At the MS2 level, a neutral gallium vacancy (VGa) in NaTl-type GaLi (32-site supercell) shows an electronic density of states near the Fermi level (within about 0.4 eV) of 0.163 states/eV per atom.
According to GGA-PBE, A-type La₂O₃ (0001) (film 12.4 angstroms in thickness) has a surface formation energy of 0.64 J/m2.
Experimentally, VO2 (P21/c) has a work function of 4.81 eV. According to RPBE, rutile VO₂ (1 0 0) (film 4.5 angstroms in thickness) has a WF of 5.22 eV.
According to EAM (force field), AlMg (101̄0) [R3̄m, no. 166] (film 8.8 angstroms in thickness) has a surface formation energy of 0.71 J/m2.
According to LAK, Hg₂SiO₄ [Fddd, no. 70] (remark: doubtful: it includes the strain energy of another functional's geometry) has a ΔH_f of -1.48 eV atom⁻¹.
At the SevenNet-l3i5+D3(BJ) (machine-learned potential) level, C substituting for N in Ga4NPAs2 [I-4] (1 in 4) shows a substitutional energy of 0.93 eV.
At the GFN1-xTB (tight binding) level, Al₃AsP₂ [Cmc2₁, no. 36] shows a shear modulus (VRH average) of 34.86 GPa, a modulus of elasticity (Hill average) of 89.56 GPa, a highest zone-center phonon frequency of the computed cell of 401.2 1/cm and an E_mix (ref. AlP and AlAs, both P63mc) of -27.38 meV per atom.
At the GGA-PBEsol level, SnPbSSe [Pmm2, no. 25] shows an a-axis lattice constant of 4.183 angstrom, a length of lattice vector b of 5.925 angstrom and a cell parameter along the c axis of 4.284 angstrom.
According to PET-OMAD-S+D3(BJ) (machine-learned potential), Zn₂MgS₂Se [P3m1, no. 156] has a K_0 of 68 GPa.
According to HSE, a neutral sulfur vacancy (VS) (site 1 of 2) in a sheet of As₂S₃ (30-site supercell) has a calculated largest spacing between adjacent energy levels near the Fermi level of 1.662 eV and a calculated energy gap between occupied and unoccupied states of 1.662 eV.
According to GGA-PBEsol, TaNaCs₂S₄ [Fddd, no. 70] has a D_calc of 3.589 g/cm³, a nearest-neighbor distance averaged over all atoms of 2.646 angstrom, an a-axis lattice constant of 6.612 angstrom, a length of lattice vector b of 14.06 angstrom, a cell parameter along the c axis of 23.80 angstrom and a mean Na–neighbor distance (4 nearest neighbors) of 2.744 angstrom.
According to GGA-PBE, InNbTiC [P6̄m2, no. 187] has a stiffness matrix element C33 of 251.6 GPa and a stiffness matrix element C44 of 97.12 GPa.
According to MACE-MPA-0 (machine-learned potential), ilmenite-type SnZnO₃ [R3̄, no. 148] has a V/N of 11.9 Å³ per atom.
At the LDA level, a (0001) film of Ni (about 8 Å thick) shows a net magnetization of 0.62 μ_B/atom.
In the lab, undoped Al2SiO5 (andalusite, Pnnm) shows a band gap of 9.2 eV (300 K, normal-incidence specular reflectance). At the GGA-PBE level, aluminum-site tin (SnAl) (5-fold site) in andalusite (Al₂SiO₅) (substitution level 1/8) shows a calculated largest spacing between adjacent energy levels near the Fermi level of 2.721 eV and a calculated energy gap between occupied and unoccupied states of 0.000 eV.
According to GGA-PBEsol, BiCdS₂Cl (0 0 1) [Pnma, no. 62] (film 6.3 angstroms in thickness) has a surface formation energy of 0.50 J/m2.
At the optB88-vdW level, a free-standing 2D crystal of orthorhombic PdS₂ (4L) shows a CBM depth below vacuum of 4.92 eV.
According to GGA-PBE, the (001) surface of Ta3Ge2Si4 [C2] (20.0 Å film) has a surface formation energy of 1.98 J/m2.
According to rev-vdW-DF2, InGaAlN3 [P21] has a hole effective mass (harmonic mean over directions) of 0.506 m0.
At the r²SCAN level, a neutral lanthanum-on-barium antisite defect (LaBa) in TaLaBa₂O₆ [Pm, no. 6] (30-site supercell) shows a net spin magnetic moment per cell of 1 μ_B and a maximum local spin moment of 0.056 μ_B.
At the GGA-PBEsol level, the (100) surface of NbMo5 [P2/m] (11.0 Å film) shows an electronic density of states near the Fermi level (within about 0.2 eV) of 0.864 states/eV per atom.
At the PET-MAD-S 1.6 (machine-learned potential) level, MgPbSeTe [R3m] shows a K_0 of 46 GPa.
At the rev-vdW-DF2 level, a free-standing 2D crystal of NbSeTe [P6₃mc, no. 186] (2L) (remark: doubtful) shows a WF of 5.26 eV.
According to GGA-PBE, CuNi₄Co [Cm, no. 8] has a D_calc of 8.924 g/cm³, a nearest-neighbor distance averaged over all atoms of 2.471 angstrom, an a-axis lattice constant of 9.247 angstrom, a length of lattice vector b of 2.501 angstrom, a cell parameter along the c axis of 5.968 angstrom and an angle between the a and c axes of the conventional cell of 105.6 °.
At the LDA level, a neutral Nb vacancy (site 3 of 3) in TaNb2C3 [P2/m] (24-atom cell) shows an electronic density of states near the Fermi level (within about 0.4 eV) of 0.317 states/eV per atom.
Experimentally, bulk AlN (wurtzite, P63mc) has a band gap of 6.2 eV (300 K, direct). According to HSE06@PBE, wurtzite AlN (101̄0) [P6₃mc, no. 186] (film 10.8 angstroms in thickness) has a calculated E_g^dir of 3.965 eV.
At the r²SCAN level, TlAgTe (0 1 0) [Pnma, no. 62] (film 9.9 angstroms in thickness) shows an ionization potential (IP) of 4.90 eV.
According to RPBE, a neutral silicon-on-carbon antisite defect (SiC) in 2H-SiC [P6₃mc, no. 186] (in-plane strain: -0.75% biaxial, plane: (0001), cell size: 36 atoms, μ_C at the C-rich limit) (remark: doubtful: it includes the strain energy of another functional's geometry) has a formation energy E_f of 5.42 eV.
According to GGA-PBEsol, a neutral N vacancy in rock-salt InN [Fm-3m] (32-atom cell) has an electronic density of states near the Fermi level (within about 0.4 eV) of 0.089 states/eV per atom.
Measurements on MgSiN2 (Pna21) find a smallest direct gap of 6.35 eV (film, optical transmittance). At the GGA-PBE level, orthorhombic MgSiN₂ shows a calculated E_g^dir of 4.546 eV.
At the LDA level, a free-standing 2D crystal of GeBi₂Te₄ [R3̄m, no. 166] (1L) shows a CBM depth below vacuum of 4.38 eV.
At the PET-OMat-S (machine-learned potential) level, Mo₂CuLi₂O₈ [P1̄, no. 2] shows a V/N of 11.2 Å³ per atom.